Simulation summary

LDA predicts that a (10-10) slab of MnFeTe<sub>2</sub> (P-3m1, #164) (7.2 Å slab) (remark: doubtful) has an electronic DOS in a window of about ±0.2 eV centered on the Fermi energy of 1.163 states/eV per atom and a spin polarization near E<sub>F</sub> of -28.67 %.
LDA gives a (100) slab of PbSiGe<sub>2</sub> (Pmn2<sub>1</sub>, #31) (6.3 Å slab) an E<sub>vac</sub> − E<sub>F</sub> of 4.40 eV.
SevenNet-l3i5 (machine-learned potential) gives Ge<sub>2</sub>HfSiN<sub>4</sub>O<sub>2</sub> (P1, #1) a Hill-averaged shear modulus G<sub>H</sub> of 42.28 GPa, a modulus of elasticity (Hill average) of 107.6 GPa, a maximum zone-centre vibrational frequency of the computational cell of 935.0 cm^-1, a Poisson's ratio (Hill) of 0.272, a longitudinal sound speed in the polycrystalline material of 5.287 km s⁻¹ and a polycrystalline transverse sound velocity of 2.958 km s⁻¹.
r²SCAN+D4 gives a (100) slab of KAg<sub>2</sub>AsO<sub>4</sub> (I-42m, #121) (14.7 Å slab) a conduction band minimum below the vacuum level of 4.55 eV.
MACE-MPA-0 (machine-learned potential) predicts that ordered Hf<sub>0.2</sub>Zr<sub>0.4</sub>Ti<sub>0.4</sub>N (C2/m, #12) has a Hill-averaged shear modulus G<sub>H</sub> of 128.3 GPa and a modulus of elasticity (Hill average) of 329.9 GPa.
PBE predicts that a (0001) slab of GaAlO<sub>3</sub> (R-3, #148) (4.5 Å slab) has an ionization energy of 5.86 eV.
LDA predicts that InGa<sub>2</sub>Al<sub>3</sub>As<sub>2</sub>P<sub>4</sub> (Cm, #8) has an average electron effective mass of 0.18 m_e.
PBEsol gives delta′-niobium nitride (P6<sub>3</sub>/mmc, #194) an a-axis lattice constant of 2.958 angstrom, a lattice constant c of 5.504 angstrom, a volumetric mass density of 8.516 g cm⁻³, a mean nearest-neighbor separation of 2.193 angstrom and a shortest nearest-neighbor distance of 2.193 angstrom. Experimentally, it has a = 2.968, c = 5.535 Å (δ (NbN II), hexagonal, X-ray powder diffraction). Experimentally, NbN (fcc, Fm-3m) has a density of 8.4 g/cm³ (298 K).
PBEsol predicts that Cu<sub>3</sub>InGa<sub>2</sub>S<sub>3</sub>Se<sub>3</sub> (P31m, #157) has an E<sub>f</sub> of -0.40 eV atom⁻¹.
r²SCAN+D3(BJ) predicts that B1 lithium chloride has an E<sub>f</sub> of -2.15 eV atom⁻¹. Experiment gives LiCl (Fm-3m) a formation enthalpy of -408.5 kJ/mol (compiled standard enthalpy).
r2SCAN gives O<sub>C</sub> (site 1 of 8) in ordered HfTa<sub>1.5</sub>Nb<sub>1.5</sub>C<sub>4</sub> (Cm, #8) (doped with 12.5% oxygen) an electronic DOS in a window of about ±0.4 eV centered on the Fermi energy of 0.282 states/eV per atom.
PBEsol predicts that neutral Vac<sub>Si</sub> (site 1 of 7) in Sn<sub>2</sub>Si<sub>7</sub>C (P1, #1) (supercell size: 30 atoms) has a largest displacement of a host atom of 2.283 angstrom.